## rhombohedral ScIn$_3$AlN$_5$ in R3m, No. 160
DSH results
calculated VBM–CBM gap: 1.69 eV

## 2H-ScCuO$_2$ in P6$_3$/mmc, No. 194, uniaxial [1$\bar{1}$00] strain of -2%
HSE12 results
calculated VBM–CBM gap: 4.07 eV
expt.: unstrained ScCuO2 (3-layer polytype, R-3m): optical gap 3.88 eV (powder, UV-vis absorption spectra)

## triclinic Al$_4$Te$_4$BrClI$_2$ in P1, No. 1
PBEsol+D3(BJ) results
calculated VBM–CBM gap: 1.75 eV

## SrSnF6 in R-3m
LDA results
calculated VBM–CBM gap: 4.89 eV

## tetragonal TaTiZnGa in I$\bar{4}$m2, No. 119, constrained to the ZrTiZnGa lattice
HSE03+SOC results
calculated VBM–CBM gap: 0.00 eV

## Ga3Al2AsN2P2 in Cm
HISS+SOC results
calculated VBM–CBM gap: 0.65 eV

## tetragonal MgZr$_2$Pd$_3$ in P4/mmm, No. 123
HSE06 results
calculated VBM–CBM gap: 0.00 eV

## rhombohedral Ba$_3$PtAu$_2$Sb$_3$ in R32, No. 155
HSE06 results
calculated VBM–CBM gap: 0.00 eV

## wurtzite LiF in P63mc
r2SCANh results
calculated VBM–CBM gap: 9.63 eV
expt.: LiF (Fm-3m): band gap 13.7 eV (single crystal, direct)

## cassiterite (stannic oxide), uniaxial [100] strain of -1.2%
TASK results
calculated VBM–CBM gap: 2.74 eV
expt.: unstrained SnO2 (P42/mnm): optical gap 3.63 eV (powder, diffuse reflectance)

## tetragonal CuAg in I4$_1$/amd, No. 141
HSE12s results
calculated VBM–CBM gap: 0.00 eV

## trigonal HgZn$_7$S$_6$Te$_2$ in P3m1, No. 156, +1% (0001) biaxial strain
GW (G₀W₀@r2SCAN) results
calculated VBM–CBM gap: 1.23 eV

## FrLuSe2 in R-3m, -0.8% biaxial strain in the (10-10) plane
HSE06 results
calculated VBM–CBM gap: 2.60 eV

## cubic PtRhSi in F$\bar{4}$3m, No. 216
LDA results
calculated VBM–CBM gap: 0.00 eV

## monoclinic MgCd$_5$S$_4$TeSe in Cm, No. 8
mBEEF results
calculated VBM–CBM gap: 1.34 eV

## chalcopyrite LGSe
HSE06 results
calculated VBM–CBM gap: 3.16 eV
expt.: band gap 3.4 eV (powder, optical band gap)